Si2C2H3Cl5 (P-1): theory against experiment

Volume. Experiment gives 18.94 Å³/atom (293 K, diffraction). Calculations give 18.26 Å³/atom with rVV10, 19.84 Å³/atom with HSE06+D3, 16.06 Å³/atom with LDA, 18.36 Å³/atom with r²SCAN+rVV10, 20.21 Å³/atom with r2SCAN, 18.62 Å³/atom with r²SCAN+D3(BJ), 18.48 Å³/atom with PET-MAD-S 1.6+D3(BJ) (machine-learned potential), 17.71 Å³/atom with PET-OMAD-S+D3(BJ) (machine-learned potential), 18.82 Å³/atom with PET-OMat-S+D3(BJ) (machine-learned potential) and 18.51 Å³/atom with HSE06+D3(BJ).